| Crystal | Space group | System | Method | Remark | Result | expt. |
|---|---|---|---|---|---|---|
| Zr2MnCu | Immm | -1.5% biaxial strain in the (001) plane | DFT (PBEsol) | - | mean density of states in a window of roughly ±0.4 eV centred on EF 0.868 states/eV per atom; energy difference ΔE with respect to the unstrained lattice 4.679 meV per atom; average in-plane stress (tensile positive) -2.882 GPa | - |
| NiAs-type NbS | - | - | PET-OMat-S (machine-learned potential) | - | bulk modulus B0 172 GPa | - |
| Ta3NbW2Ag2 | Pmm2 | at 6 GPa | r2SCAN+SOC | - | mean density of states in a window of roughly ±0.2 eV centred on EF 0.773 states/eV per atom | - |
| monoclinic Si3C4 | C2/m | - | r2SCAN meta-GGA | - | d_avg (Si site to first-shell neighbours) 1.887 Å | - |
| monoclinic YSi2 | C2/m | - | HSE06 hybrid DFT | - | mean atomic volume 20 Å3/atom | YSi2 (P6/mmm): volume 17.71 Å³/atom (diffraction) |
| trigonal InGeP | P3m1 | +1.5% biaxial strain in the (0001) plane | HSE06 hybrid DFT | - | εzz (z normal to the (0001) plane) -0.585 % | - |
| tetragonal Al2BP2As | I-4m2 | - | r2SCAN meta-GGA | - | Debye temperature from elastic constants 560.9 K | - |
| Hf5Pd3 | P4/mmm | - | r2SCAN meta-GGA | - | formation enthalpy -0.5 eV atom⁻¹ | - |
| tetragonal Ag4La3SbO4S4 | I4mm | - | DFT (PBEsol) | - | effective mass of electrons 0.67 m_e | - |
| tetragonal Fe5Pt4Mn | P4/mmm | - | DFT (PBEsol) | - | mean density of states in a window of roughly ±0.2 eV centred on EF 0.767 states/eV per atom; spin polarisation near the Fermi level 5.35 %; Voigt–Reuss–Hill shear modulus 100.3 GPa; E_VRH 258.5 GPa; elastic stiffness c11 411.9 GPa; elastic stiffness c12 81.61 GPa | - |
| trigonal GeF2O3S2 | P3121 | - | rev-vdW-DF2 | - | formation enthalpy -1.2 eV atom⁻¹ | - |
| cubic ZrO2 | Fm-3m | - | DFT-LDA | doubtful: it includes the strain energy of another functional's geometry | formation enthalpy -4.0 eV atom⁻¹ | ZrO2 (phase not stated): formation enthalpy -1101.3 kJ/mol, or -3.8047 eV/atom (298 K) |